Computed values

AlGaAsP in Pmm2, +2.4% biaxial strain in the (010) plane, other dimensions held / GFN1-xTB (tight binding) / energy relative to the unstrained cell: 11.40 meV/atom / mean in-plane stress, positive in tension: 3.252 GPa
GeBiSbSe4 in R3m / DFT-LDA / lowest optical phonon at the zone centre (negative if imaginary): 47.26 cm⁻¹
WNbTaC3 in P-62c / PET-OMat-S (machine-learned potential) / volume: 12 Å³ per atom
HfSi5N8 in Pm / GGA-PBE / calculated smallest direct gap: 2.994 eV
rhombohedral Bi in R-3m / PET-OMat-S (machine-learned potential) / volume: 37 Å³ per atom [expt.: volume = 35.38 Å³/atom (diffraction)]
PtCrO2 in C2/m, biaxially strained by -2% in the (010) plane / GGA-PBEsol / volume: 11 Å³ per atom
quartz-type GaPO4, +2.4% biaxial strain in (0001), no Poisson relaxation / DFT-LDA / calculated smallest direct gap: 4.189 eV [expt.: unstrained GaPO4 (P3121): band gap = 7.1 eV]
WSSe, sheet / GFN1-xTB (tight binding) / mean in-plane Young's modulus of the sheet: 104.5 N/m
ordered Sn1.5Ge0.5C in P3m1 / rev-vdW-DF2 / density of states within about 0.4 eV of the Fermi level: 0.217 states/eV per atom
Sr2SnTiO6 in Fm-3m, +2.4% uniaxial strain along [110] / GGA-PBEsol / volume: 13 Å³ per atom
cubic perovskite SnPbO3 / r²SCAN / formation energy: -1.6 eV per atom
PrN in Fm-3m, biaxially strained by +0.5% in the (001) plane / DFT-LDA / density of states within about 0.2 eV of the Fermi level: 3.817 states/eV per atom / mean Fermi velocity: 0.626 10⁵ m/s / spin polarisation near the Fermi level: 92.54 % / largest spin moment on one atom: 1.679 μB
TlCsCl3 in Fm-3m, +2% uniaxial deformation along [110], cell otherwise fixed / GGA-PBEsol / calculated band gap: 0.7 eV [expt.: unstrained TlCsCl3 (perovskite): optical gap = 2.5 eV (approximate value)]
HfZrSr2O6 in Pmm2 / rSCAN (remark: doubtful) / hole mass (harmonic mean over directions): 1.381 m_e
TiCs3F7 in P4/mbm, biaxially strained by +2.4% in the (001) plane / GGA-PBE / energy relative to the unstrained cell: 1.725 meV/atom / mean in-plane stress, positive in tension: 0.515 GPa
GaInO3 in Cm / r²SCAN (remark: without LO-TO splitting) / highest zone-center phonon frequency: 757 cm⁻¹
AlScLa2O6 in P4/mmm, under 4 GPa pressure / GGA-PBE / mean electron effective mass: 0.63 electron masses
C54 TiSi2 in Fddd, under 3 GPa pressure / GGA-PBE / volume: 14 Å³ per atom [expt.: TiSi2 (Fddd) at ambient pressure: volume = 14.14 Å³/atom (diffraction)]
SnMgGe2O4 in I4mm, under 0.5 GPa pressure / rev-vdW-DF2 / lattice constant a: 3.724 Å / lattice constant c: 17.70 Å / density: 4.768 g/cm³ / mean distance to the nearest neighbour: 2.055 Å / shortest distance from Mg to its first shell of neighbours: 1.965 Å / longest distance from Mg to its first shell of neighbours: 1.965 Å
Ti2PbSrO6 in Fm-3m, uniaxial strain ∥ [111]: -0.75% / PET-OMAD-S (machine-learned potential) / volume: 12 Å³ per atom
Cu3Co5 in P-6m2, biaxially strained by -2.4% in the (0001) plane / EAM (force field) / volume: 11 Å³ per atom
ZnPbSe2 in R-3m / revPBE+D3(BJ) (remark: doubtful) / density of states within about 0.2 eV of the Fermi level: 0.047 states/eV per atom
Sn2GeSi5 in P3m1 / PET-MAD-S 1.6 (machine-learned potential) / shear modulus (Hill average): 35.27 GPa / Young's modulus (Hill average): 90.28 GPa / elastic constant C11: 111.7 GPa / elastic constant C12: 44.82 GPa / elastic constant C13: 39.48 GPa / elastic constant C33: 146.8 GPa
Mg2GeSiN4 in P21, biaxially strained by +1% in the (010) plane / GLLB-SC (remark: doubtful) / hole mass (harmonic mean over directions): 1.904 m_e